DFT results

At the PBEsol+D3(BJ) level, trigonal Cs3BrI2 (P-3m1, No. 164) shows a calculated minimum vertical band gap of 4.029 eV.
Experimentally, unstrained InS (orthorhombic, Pnnm) has a smallest direct gap of 2.58 eV (single crystal, 10 K, optical absorption). According to r²SCAN, orthorhombic indium monosulfide (InS) (Pnnm, No. 58) (biaxial ε∥ = -3%, (010) plane) has a calculated minimum vertical band gap of 2.001 eV.
According to HSE06, Y3CuS6 (P-1) has a calculated minimum vertical band gap of 0.885 eV.
At the HSE06 level, orthorhombic magnesium metastannate (MgSnO3) (Cmcm, No. 63) shows a calculated minimum vertical band gap of 3.791 eV.
According to HSE06, GeSiO4 (Cmmm) (on the lattice of SnSiO4) has a calculated minimum vertical band gap of 3.046 eV.
According to PBEsol, AgZnVO4 (I-4) (+1.6% biaxial strain in the (100) plane) has a calculated minimum vertical band gap of 2.175 eV.
According to HISS, tetragonal K4H3F (I4/mmm, No. 139) (P = 1.5 GPa) has a calculated minimum vertical band gap of 5.350 eV.
As measured, unstrained SnS (orthorhombic, Pnma) has a smallest direct gap of 1.3 eV. At the r2SCANh level, orthorhombic tin monosulfide (SnS) (Cmc21, No. 36) (biaxial ε∥ = -4.5%, (001) plane) shows a calculated minimum vertical band gap of 1.938 eV.
At the DD-r2SCANH level, rhombohedral RbAlC2O6 (R-3, No. 148) shows a calculated minimum vertical band gap of 9.608 eV.
At the RS-DDH level, rhombohedral ordered InSe0.75S0.25 (R3m, No. 160) (-1% uniaxial deformation along [11-20]) shows a calculated minimum vertical band gap of 1.371 eV.
According to HSE06, rhombohedral Zn2Sc3InO8 (R-3m, No. 166) (fixed Zn2Al3InO8 cell) has a calculated minimum vertical band gap of 5.182 eV.
According to HSE06, monoclinic Mg2BeS3 (Cc, No. 9) (shear strain of +3% between the [010] and [001] directions) has a calculated minimum vertical band gap of 4.629 eV.
According to r2SCAN+D3(BJ)-ATM, Ba3Ti2SnO9 (P-3m1) has a calculated minimum vertical band gap of 2.965 eV.
At the B3PW91 level, rhombohedral GaAl3P2Sb2 (R3m, No. 160) (shear strain of +3.6% between the [11-20] and [1-100] directions) shows a calculated minimum vertical band gap of 0.718 eV.
At the HSE06 level, monoclinic Rb4SiCN4 (C2/m, No. 12) shows a calculated minimum vertical band gap of 2.246 eV.
According to HSE06+D3, SiSe2 (Ibam) (at 4 GPa) has a calculated minimum vertical band gap of 2.710 eV.
According to r2SCAN+D3(BJ), CdIn2SnO6 (R3) (+3% uniaxial strain along [1-100]) has a calculated minimum vertical band gap of 1.621 eV.
According to B3PW91, LaTeF (P4/nmm) has a calculated minimum vertical band gap of 1.751 eV.
According to TASK, trigonal CaAg2SeTe (P3m1, No. 156) has a calculated minimum vertical band gap of 1.532 eV.
At the HISS+SOC level, trigonal GaAlPBi (P3m1, No. 156) (fixed GaAlPSb cell) (remark: doubtful: the gap is so narrow that the bands may be crossed or inverted) shows a calculated minimum vertical band gap of 0.151 eV.
As measured, Ag3AsO4 (P-43n) has a band gap of 1.6 eV (powder). At the HSE06 level, rhombohedral silver arsenate (Ag3AsO4) (R3c, No. 161) shows a calculated minimum vertical band gap of 1.609 eV.
At the DD-r2SCANH level, tetragonal B2PAs (P-4m2, No. 115) (biaxial ε∥ = -0.75%, (100) plane) shows a calculated minimum vertical band gap of 1.960 eV.
According to r²SCAN, monoclinic In3GaP2Sb2 (C2, No. 5) (biaxial ε∥ = +3%, (100) plane) has a calculated minimum vertical band gap of 0.205 eV.
According to r2SCAN+SOC, orthorhombic MgHg2Be2S5 (Imm2, No. 44) has a calculated minimum vertical band gap of 1.193 eV.
In experiments on In0.5Al0.5P (alloy, F-43m), the smallest direct gap is 2.61 eV (film, 6e+17 carriers per cm³, p-type cladding layer in laser structure, photoreflectance). At the HSE06 level, tetragonal ordered In0.5Al0.5P (P-4m2, No. 115) (P = 1 GPa) shows a calculated minimum vertical band gap of 2.115 eV.
According to GW (G₀W₀@r2SCAN), chalcopyrite zinc tin nitride (P = 5 GPa) has a calculated minimum vertical band gap of 1.066 eV.
At the WC level, Cd5S4Se (Cm) shows a calculated minimum vertical band gap of 0.946 eV.
At the DD-r2SCANH level, trigonal barium zincate (BaZnO2) (P3121, No. 152) (under uniaxial strain of -3.6% in the [0001] direction, other dimensions fixed) shows a calculated minimum vertical band gap of 5.266 eV.
According to PBEsol, tetragonal AgMg2AlTe4 (I-42m, No. 121) (P = 1.5 GPa) has a calculated minimum vertical band gap of 1.783 eV.
At the r2SCAN+D3(BJ) level, tetragonal Sr2OPo (P4/nmm, No. 129) (shear strain of +4.5% between the [001] and [110] directions) shows a calculated minimum vertical band gap of 2.230 eV.
According to r²SCAN, orthorhombic BeZn3Se2Te2 (Pmm2, No. 25) has a calculated minimum vertical band gap of 1.889 eV.
At the HSE06 level, hexagonal NaBeP (P-6m2, No. 187) shows a calculated minimum vertical band gap of 2.412 eV.